First-principles data

| compound | space group | functional | crystallographic density D_x [g/cm³] | mean nearest-neighbor separation [angstrom] | lattice parameter a [angstrom] | unit-cell edge length c [angstrom] | average nearest-neighbor distance at the 16-coordinate Ca site [angstrom] | experiment |
|---|---|---|---|---|---|---|---|---|
| CaCu₂Ge₂ | I4/mmm | PBEsol | 6.121 | 2.565 | 4.098 | 10.09 | 3.201 | a = 4.14, c = 10.23 Å |